Simulation summary

hexagonal perovskite Ba5Nb4O15, point defect Bi(Nb) (6-fold site), substituted fraction x = 1/4 / optB88-vdW / theoretical largest energy gap near the Fermi level: 1.984 eV / theoretical energy of the lowest unoccupied state relative to the highest occupied state: 1.984 eV; vs experiment: undoped Ba5Nb4O15 (P-3m1): band gap 3.59 eV (powder, UV-vis diffuse reflectance)
Pb8S5Se3 (P2/m) / hybrid DFT (HSE06) / theoretical largest energy gap near the Fermi level: 0.813 eV / theoretical energy of the lowest unoccupied state relative to the highest occupied state: 0.813 eV